Within HSE06 hybrid DFT, perovskite potassium magnesium hydride is found to have a theoretical E_gap of 3.61 eV.

Within rev-vdW-DF2, AsGeSe (space group C2/m) is found to have a theoretical E_gap of 0.16 eV.

PbGa2O4 (lead gallium oxide) (space group Ama2) was studied in HSE06 hybrid DFT, where its theoretical E_gap equals 4.73 eV.

CaBi2Ta2O9 (space group I4/mmm) was studied in HSE06 hybrid DFT, where its theoretical E_gap equals 3.44 eV.

Within r2SCANh, Cu3ZnV4O14 (copper zinc vanadium oxide) (space group P1) is found to have a theoretical E_gap of 2.72 eV.

Within r2SCAN meta-GGA, the Fe-Ni compound Fe3Ni13 (space group Im-3m) is found to have a theoretical E_gap of 0.00 eV.

ordered ZnSe0.8S0.2 (space group I-4) was studied in an optimally tuned hybrid with spin-orbit coupling, where its theoretical E_gap equals 3.11 eV. In the lab, ZnSe0.8S0.2 (P63mc) shows a band gap of 2.84 eV (nanostructure, UV-vis absorption edge).

Within G0W0 with spin-orbit coupling, aluminium arsenite (space group Pnma) is found to have a theoretical E_gap of 5.65 eV.

Within r2SCAN meta-GGA, O2Pr2Sb (space group I4/mmm) (remark: 4f levels left out) is found to have a theoretical E_gap of 0.00 eV.

SrTi4O9 (strontium titanium oxide) (space group Pmmn) was studied in HSE06 hybrid DFT, where its theoretical E_gap equals 4.61 eV.

Al3NO3 (space group R-3m) was studied in HSE06 hybrid DFT, where its theoretical E_gap equals 5.86 eV.

Ca2ScO3 (calcium scandium oxide) (space group Immm) was studied in vdW-DF-cx, where its theoretical E_gap equals 0.00 eV.